With GGA-PBEsol, we obtain for ordered In<sub>0.5</sub>Ga<sub>0.5</sub>N (space group No. 8) a calculated smallest direct gap of 0.424 eV. Experimentally, In0.5Ga0.5N (alloy, wurtzite, P63mc) has a band gap of 1.75 eV (film, 295 K, optical absorption). Calculations on GaSc<sub>5</sub>N<sub>6</sub> (space group No. 187) with HSE06 yield a calculated smallest direct gap of 2.623 eV. Calculations on BaAl<sub>2</sub>TiO<sub>6</sub> (space group No. 155) with HSE06 yield a calculated smallest direct gap of 2.861 eV. Calculations on yttrium zirconate (space group No. 227) ((001) biaxial strain, ε = -0.8%) with r²SCAN+rVV10 yield a calculated smallest direct gap of 3.294 eV. Calculations on Cs<sub>2</sub>PNO<sub>6</sub> (space group No. 6) ((100) biaxial strain, ε = -2%) with PBE0@PBE yield a calculated smallest direct gap of 5.915 eV. Calculations on ordered Al<sub>0.5</sub>Ga<sub>0.5</sub>Sb (space group No. 156) with GW (G₀W₀@PBE) yield a calculated smallest direct gap of 0.740 eV. Calculations on ordered Al<sub>0.5</sub>Ga<sub>0.5</sub>As (space group No. 31) with r²SCAN0 yield a calculated smallest direct gap of 2.755 eV. Calculations on ordered W<sub>0.5</sub>Mo<sub>0.5</sub>Te<sub>2</sub> (space group No. 187) (shear strain of +3.6% between the [1-100] and [0001] directions) with HSE06@PBE yield a calculated smallest direct gap of 1.467 eV. With HSE06@PBE, we obtain for PbCd5Se6 (space group P3m1) (+2.4% biaxial strain in the (0001) plane, other dimensions held) a calculated smallest direct gap of 1.446 eV. With LDA, we obtain for ordered Hg<sub>2</sub>Sn<sub>0.5</sub>Ge<sub>0.5</sub>Se<sub>4</sub> (space group No. 5) (+2.4% [010] uniaxial strain) a calculated smallest direct gap of 0.216 eV. With GW (G₀W₀@PBEsol), we obtain for 4H-carborundum (-2.4% strain along [0001], no Poisson relaxation) a calculated smallest direct gap of 4.344 eV. When unstrained SiC (3C, F-43m) is measured, the smallest direct gap is 6.0 eV (298 K). Calculations on hexagonal diamond (carbon) (at 8 GPa) with rSCAN yield a calculated smallest direct gap of 5.220 eV. Experiment gives C (diamond, Fd-3m) at ambient pressure a smallest direct gap of 7.02 eV (single crystal, 295 K, type IIb, optical).